Benchmark for Lu2NiSn6 (Cmmm)

Volume. Calculations give 23.34 Å³/atom with r2SCAN, 22.97 Å³/atom with r²SCAN+rVV10 and 23.91 Å³/atom with PBE. In the lab it is 23.24 Å³/atom (diffraction).